Calculated properties

Task: estimate the PBEsol result for SiO2 in I-42d.
Answer: mean atomic volume 15.2 A^3/atom
In the lab, SiO2 (P3121) shows a volume of 12.58 Å³/atom (diffraction).

Task: estimate the HSE06 result for trigonal Ga3AlN3P in P3m1, trigonal.
Answer: elastic stiffness c33 327.1 GPa, elastic stiffness c44 69.50 GPa, ν_H 0.274, estimated Vickers hardness (empirical correlation) 12.13 GPa, speed of sound (longitudinal, polycrystalline) 7.292 km s⁻¹ and v_t (polycrystal) 4.069 km s⁻¹

Task: estimate the r²SCAN result for tetragonal HfZrSi in P4/nmm, tetragonal (on the lattice of HfTiSi).
Answer: DOS near E_F (about ±0.2 eV) 0.449 states/eV per atom

Q: What does r2SCAN+D3(BJ) give for monoclinic Cs2MoO2S2 in C2/c, monoclinic (-3.6% biaxial strain in the (001) plane, other dimensions held)?
A: The strain energy per atom is 12.39 meV/atom and the average in-plane normal stress (+ tensile, − compressive) is -2.209 GPa.

Q: What does r²SCAN give for HfTaN in P3m1 (on the lattice of HfZrN)?
A: The DOS near E_F (about ±0.2 eV) is 0.246 states/eV per atom, the average Fermi velocity is 4.552 10⁵ m/s, the polarization-averaged intraband plasma energy is 3.199 eV, the unscreened plasma energy in the basal plane is 2.940 eV, the bare c-axis plasma frequency ω_p,c is 3.664 eV and the orientationally averaged ρλ figure of merit is 26.83 10⁻¹⁶ Ω m².

Q: What does PBEsol give for monoclinic ordered Sn0.125Ge0.125Si0.75 in Cm, monoclinic?
A: The mean atomic volume is 21.9 A^3/atom.

Task: estimate the PET-OMat-S+D3(BJ) (machine-learned potential) result for monoclinic ordered In0.5Ga0.5SeI in Cm, monoclinic (-0.75% biaxial strain in the (010) plane) (remark: without LO-TO splitting).
Answer: top zone-centre optical mode 250 cm^-1

Q: What does WC give for orthorhombic TiNb2Si6 in C222, orthorhombic?
A: The DOS near E_F (about ±0.2 eV) is 0.260 states/eV per atom.

Task: estimate the HSE03 result for cubic ordered Mg0.5Cd0.5Pd in Fm-3m, cubic (on the lattice of MgPd2Cu).
Answer: DOS near E_F (about ±0.2 eV) 0.325 states/eV per atom and average Fermi velocity 9.388 10⁵ m/s

Task: estimate the HSE06 result for tetragonal Cd2BaP2 in I4/mmm, tetragonal.
Answer: mean atomic volume 24.9 A^3/atom

Q: What does r²SCAN give for double perovskite Ba2HoSbO6 (-4.5% biaxial strain in the (001) plane) (remark: not the ground state; doubtful: the run may have ended in a false, metastable or unconverged electronic or spin state)?
A: The strain energy per atom is 167.0 meV/atom.

Task: estimate the PET-OMAD-S (machine-learned potential) result for rhombohedral LaSc2AlN4 in R3m, rhombohedral.
Answer: mean atomic volume 11.9 A^3/atom

Q: What does MACE-MPA-0 (machine-learned potential) give for orthorhombic Sr2IrRhN2 in Pmmm, orthorhombic (remark: without LO-TO splitting)?
A: The top zone-centre optical mode is 532 cm^-1.

Q: What does PBEsol give for rutile-type RuO2 (+1.5% biaxial strain in the (110) plane)?
A: The DOS near E_F (about ±0.2 eV) is 0.599 states/eV per atom, the strain energy per atom is 9.772 meV/atom and the average in-plane normal stress (+ tensile, − compressive) is 9.779 GPa.

Task: estimate the rev-vdW-DF2 result for tetragonal TaCu2 in I4/mmm, tetragonal (remark: doubtful: it includes the strain energy of another functional's geometry).
Answer: formation energy from the elements 0.11 eV atom⁻¹

Q: What does PBEsol give for famatinite Cu3SbS4 in I-42m, tetragonal (+0.8% biaxial strain in the (100) plane)?
A: The mean atomic volume is 19.0 A^3/atom.
Experimentally, unstrained Cu3SbS4 (I-42m) has a volume of 19.49 Å³/atom (diffraction).

Q: What does evGW@r2SCAN give for orthorhombic ordered Ga0.75Al0.25Sb0.5As0.5 in Pmm2, orthorhombic?
A: The calculated energy gap is 0.98 eV.

Task: estimate the HSE06+D3(BJ) result for monoclinic FeTaTe3 in P2_1/m, monoclinic.
Answer: formation energy from the elements -0.33 eV atom⁻¹

Q: What does r²SCAN give for tetragonal Ga3PSb2 in I-4m2, tetragonal (at 0.5 GPa)?
A: The lowest optical-branch frequency at the BZ center (negative for an imaginary mode) is 49.88 cm^-1, the directionally averaged lattice thermal conductivity κ_L at 300 K is 20.84 W/(m K), the basal-plane (⊥ c) lattice thermal conductivity at T = 300 K is 22.68 W/(m K) and the orientation-averaged phonon thermal conductivity at 300 K for isotopically pure material is 21.36 W/(m K).

Task: estimate the PBEsol result for tetragonal HfO2 (+2.4% biaxial strain in the (100) plane).
Answer: strain energy per atom 10.65 meV/atom and average in-plane normal stress (+ tensile, − compressive) 6.055 GPa

Task: estimate the HSE06 result for AgInGeSe4 in I-4 (+1.5% uniaxial strain along [001]).
Answer: lowest optical-branch frequency at the BZ center (negative for an imaginary mode) 47.23 cm^-1

Task: estimate the vdW-DF2 result for stannite Ag2CdGeSe4.
Answer: mean atomic volume 30.0 A^3/atom

Task: estimate the HSE06 result for tetragonal RuNiIr in I4mm, tetragonal.
Answer: calculated energy gap 0.00 eV

Task: estimate the WC result for B2 RuTi.
Answer: DOS near E_F (about ±0.4 eV) 0.290 states/eV per atom

Task: estimate the PBEsol result for cubic CsRbHfCl6 in F-43m, cubic (remark: doubtful).
Answer: hole effective mass (harmonic mean over directions) 1.732 m0

Task: estimate the vdW-DF-cx result for InGaAlP3 in P3m1.
Answer: mean atomic volume 22.1 A^3/atom

Q: What does PBEsol give for cubic ScNi5 in F-43m, cubic?
A: The lowest optical-branch frequency at the BZ center (negative for an imaginary mode) is 99.10 cm^-1.

Task: estimate the PBEsol result for monoclinic Be4S3O in Cm, monoclinic.
Answer: average distance from O to its 4 nearest neighbors 1.788 angstrom and average distance from S to its 4 nearest neighbors 2.075 angstrom

Task: estimate the PBEsol result for hexagonal MnGa2 in P6/mmm, hexagonal.
Answer: DOS near E_F (about ±0.4 eV) 0.718 states/eV per atom, maximum phonon frequency at Γ (simulation cell) 254.7 cm^-1 and largest on-site spin moment 3.266 μ_B

Task: estimate the SevenNet-l3i5 (machine-learned potential) result for trigonal YScAg2Ge2 in P3m1, trigonal.
Answer: formation energy from the elements -0.57 eV atom⁻¹

Q: What does PET-OMAD-S (machine-learned potential) give for InAlGe2 in P4/mmm (remark: doubtful: it relaxed to a cell whose proportions differ from the given one's by over 8%)?
A: The elastic stiffness c44 is 15.17 GPa, the ν_H is 0.457, the speed of sound (longitudinal, polycrystalline) is 3.387 km s⁻¹, the v_t (polycrystal) is 0.957 km s⁻¹ and the elastic Debye temperature θ_D is 120.4 K.

Task: estimate the PBEsol result for trigonal AgSnGaF6 in P312, trigonal (-2% biaxial strain in the (11-20) plane).
Answer: mean atomic volume 15.0 A^3/atom